First-principles data

Crystal; Space group; System; Theory; Remark; Result; lab value
InAl5N6; Cm; -; SevenNet-0 (machine-learned potential); -; volume 11.5 Å³ per atom; -
BaPbHf2O6; Pmm2; +2.4% uniaxial strain along [001]; DFT (PBEsol); -; theoretical smallest direct gap 3.724 eV; -
HfPtSe4; C2/m; -1.5% biaxial strain in the (100) plane; r2SCAN+rVV10; doubtful: the gap is so narrow that the bands may be crossed or inverted; theoretical smallest direct gap 0.551 eV; -
HfVSe4; P2/m; +1.5% biaxial strain in the (100) plane, other dimensions held; PBE+D3(BJ); doubtful: the average over energy may be far from the value at the Fermi level itself, and can even change the other way; "density of states within about 0.2 eV of the Fermi level 0.483 states/eV per atom; spin polarisation near the Fermi level 76.11 %"; -
Nb2Mo2SSe7; P3m1; +0.8% uniaxial strain along [1-100]; DFT-LDA; -; density of states within about 0.4 eV of the Fermi level 0.384 states/eV per atom; -
TiNb3Co4; P4/mmm; -1% biaxial strain in the (001) plane; DFT-LDA; -; "density of states within about 0.2 eV of the Fermi level 1.642 states/eV per atom; largest spin moment on one atom 0.002 μB"; -
B2 TiRu; Pm-3m; -; DFT (PBE); -; "density of states within about 0.2 eV of the Fermi level 0.254 states/eV per atom; mean Fermi velocity 7.060 10⁵ m/s"; -
TiSi2TaC4; P3m1; +0.8% biaxial strain in the (11-20) plane; PET-OMAD-S (machine-learned potential); -; "energy relative to the unstrained cell 1.871 meV/atom; mean in-plane stress, positive in tension 3.107 GPa"; -
K2Be2AsP; P-6m2; -; DFT (PBEsol); doubtful; static dielectric constant 9.8; -
IrCuAl2; P4mm; -; revTPSS; doubtful: it includes the strain energy of another functional's geometry; formation energy -0.40 eV per atom; -
Re2SSe3; P-3m1; -; PBE+D3(BJ); without LO-TO splitting; highest zone-center phonon 358 cm⁻¹; -
ordered WS1.5Se0.5; P3m1; -; rev-vdW-DF2; -; "density 8.202 g/cm³; mean distance to the nearest neighbour 2.452 Å; lattice constant a 3.209 Å; lattice constant c 12.32 Å; mean distance from the W site to its 6 nearest neighbours 2.464 Å"; -
MnSi; F-43m; -; SCAN; -; "density of states within about 0.2 eV of the Fermi level 0.301 states/eV per atom; mean Fermi velocity 7.512 10⁵ m/s; spin polarisation near the Fermi level 47.09 %; largest spin moment on one atom 3.414 μB"; MnSi (B20, P213): ordered moment = 0.4 μB (for Mn, approximate, helical ordered state)
Co3NiSi8; C2/m; -0.5% biaxial strain in the (001) plane; DFT (PBEsol); -; "lattice constant a 12.42 Å; lattice constant b 3.746 Å; lattice constant c 6.546 Å; density 5.094 g/cm³; mean distance to the nearest neighbour 2.290 Å; shortest distance from Si to its first shell of neighbours 2.280 Å"; -
TaReMo2P4; Pmm2; +1% biaxial strain in the (001) plane; PET-MAD-S 1.6 (machine-learned potential); -; "energy relative to the unstrained cell 3.606 meV/atom; mean in-plane stress, positive in tension 3.920 GPa"; -
TiWMo2S8; P3m1; -; DFT (PBE); doubtful: it includes the strain energy of another functional's geometry; formation energy -0.92 eV per atom; -
In2GaSb3; P3m1; +3% biaxial strain in the (0001) plane; DFT (PBEsol); -; "lattice constant a 4.652 Å; lattice constant c 10.89 Å; density 5.408 g/cm³; mean distance to the nearest neighbour 2.764 Å; shortest distance from Sb to its first shell of neighbours 2.659 Å; longest distance from Sb to its first shell of neighbours 2.839 Å"; -
Mo2S3Te; P-6m2; +2% biaxial strain in the (0001) plane, other dimensions held; PBE+D3(BJ); -; "mean distance to the nearest neighbour 2.498 Å; shortest distance from S to its first shell of neighbours 2.433 Å; longest distance from S to its first shell of neighbours 2.435 Å"; -
ordered Ta0.5Nb0.5P; Imm2; +0.5% biaxial strain in the (001) plane; SevenNet-l3i5 (machine-learned potential); -; volume 16.1 Å³ per atom; -
argutite (GeO2); -; -0.75% uniaxial strain along [001]; rigid-ion Morse (force field); -; volume 9.4 Å³ per atom; unstrained GeO2 (P42/mnm): volume = 9.23 Å³/atom (diffraction)
lithium niobite (LiNbO2); -; -3.6% uniaxial strain along [0001], other dimensions held; DFT-LDA; -; hole mass (harmonic mean over directions) 0.566 m_e; -
ordered SnS1.25Se0.75; R3m; -; PET-OMAD-S (machine-learned potential); -; formation energy -0.40 eV per atom; -
SnBr4; P-43m; -; PET-OMat-S+D3(BJ) (machine-learned potential); -; "shear modulus (Hill average) 1.29 GPa; Young's modulus (Hill average) 3.63 GPa; elastic constant C11 6.39 GPa; elastic constant C12 5.99 GPa; elastic constant C44 3.42 GPa; Poisson's ratio (Hill average) 0.401"; -
Pb2MnSn2O8; P21/m; -; r2SCAN meta-GGA; -; magnetic moment 0.00 μB per atom; -
ordered ZnS0.6Te0.4; R3m; -1% uniaxial strain along [11-20]; PET-MAD-S 1.6 (machine-learned potential); -; "energy relative to the unstrained cell 0.672 meV/atom; uniaxial stress, positive in tension -0.871 GPa"; -
Pb2SSe; R-3m; -; DFT (PBE); -; volume 28.5 Å³ per atom; -
NbSnO4; Cmmm; at 9 GPa; SevenNet-0 (machine-learned potential); -; volume 12.0 Å³ per atom; -
ordered Hf0.25Zr0.5Ti0.25Se2; Amm2; -; SevenNet-l3i5 (machine-learned potential); -; formation energy -1.15 eV per atom; -
Ag2Hf2O5; P4/mmm; -; RPBE; doubtful; density of states within about 0.2 eV of the Fermi level 0.042 states/eV per atom; -
YIr2Si2; I4/mmm; at 9 GPa; DFT-LDA; -; density of states within about 0.2 eV of the Fermi level 0.334 states/eV per atom; -
half-Heusler TiPtSn; -; -; DFT (PBE); -; theoretical band gap 0.78 eV; -
YLuO3; P3m1; -; LDA (VWN); -; theoretical smallest direct gap 4.039 eV; -